DFT results

formula & symmetry & method & bulk resistivity at room temperature [μΩ-cm] & experimental value \\
\hline
ReB2-type OsB$_2$ & - & r2SCAN & 47.0 & OsB2 (orthorhombic, Pmmn): resistivity = 36 μΩ cm (ceramic, 300 K, four-probe ac resistivity) \\
ZrRuSb & F-43m & PBEsol + spin-orbit coupling & 59.0 & - \\